DFT-PBE run on NaFeF3 (space group Cmcm), spins alternating (001) planes finished: highest spin magnetic moment among all atomic sites = 3.382 μ_B, E − EFM (reference started ferromagnetic) = -19.76 meV per Fe atom; vs experimental value: NaFeF3 (Pnma): ordered moment 4.246 μB (for Fe, 2 K, neutron powder diffraction)
DFT-r2SCAN run on vanadium disulfide, two-dimensional structure, constrained to the VSe₂ lattice (remark: doubtful) finished: highest spin magnetic moment among all atomic sites = 1.187 μ_B
PBE+U run on GdWC₂ (space group #62) finished: highest spin magnetic moment among all atomic sites = 6.880 μ_B
DFT-PBE run on TiMn2Bi (space group I4/mcm) finished: highest spin magnetic moment among all atomic sites = 3.170 μ_B